Computed values

With DFT-r2SCAN, we obtain for CdPtAu6 [I4/mmm, no. 139] an elastic constant C33 of 166.6 GPa, an elastic constant C44 of 23.41 GPa, a Poisson's ratio (Hill average) of 0.435, a longitudinal speed of sound in a polycrystal of 3.201 km/s, a transverse speed of sound in a polycrystal of 1.089 km/s and an elastic Debye temperature of 142.0 K.
With EAM (force field), we obtain for FePd5 [Cmmm, no. 65] a shear modulus (Hill average) of 55.19 GPa, a Young's modulus (Hill average) of 151.5 GPa, a Poisson's ratio (Hill average) of 0.372, a longitudinal speed of sound in a polycrystal of 4.874 km/s, a transverse speed of sound in a polycrystal of 2.198 km/s and an elastic Debye temperature of 304.4 K.
Calculations on MgPbSn2Se4 [P2/m] (+3.6% shear strain between [100] and [010]) with DFT-r2SCAN yield a mean distance to the nearest neighbour of 2.892 Å, a shortest distance from Mg to its first shell of neighbours of 2.822 Å and a longest distance from Mg to its first shell of neighbours of 2.917 Å.
With DFT-PBEsol, we obtain for Ru4Pt2NiAl7 [C2/m, no. 12] a mean distance from the Pt site to its 8 nearest neighbours of 2.606 Å.
Calculations on MgAuF5 [P-1] with DFT-PBEsol yield an elastic Debye temperature of 262.3 K.
Calculations on Al2Ga3N3As2 [C2, no. 5] (+3% (001) biaxial strain) with DFT-PBEsol yield a volume of 15 Å³ per atom.
With DFT-r2SCAN, we obtain for In4GaB2As7 [Imm2, no. 44] a formation energy of -0.1 eV per atom.
Calculations on Na2SeO4 [Cmcm] (+0.75% uniaxial strain along [010]) with DFT-r2SCAN yield a computed band gap of 4.2 eV.
Calculations on Mo [I4/mmm] with DFT-r2SCAN yield a volume of 16 Å³ per atom. As measured, Mo (Im-3m) has a volume of 15.59 Å³/atom (diffraction).
Calculations on HgZn2Te3 [Cm] (Cm order) with DFT-HSE06 yield a computed band gap of 1.2 eV.
With r²SCAN+rVV10, we obtain for Bi3SbS3Te3 [Pm, no. 6] a volume of 30 Å³ per atom.
Calculations on Zn8Sn [I4/mmm, no. 139] with DFT-HSE06 yield a computed band gap of 0.0 eV.